{"compound": "Ruddlesden-Popper SnBa2O4", "system": "-3% biaxial strain parallel to (110)", "experiment": "unstrained SnBa2O4 (I4/mmm): volume 16.17 Å³/atom (diffraction)", "method": "rigid-ion Morse (force field)", "V/N [Å³ per atom]": 15.7}
{"compound": "Ga2AsP", "space_group": "Cm", "system": "-2% uniaxial strain along [001]", "method": "DFT (PBEsol)", "electron effective mass m* [m0]": 0.15}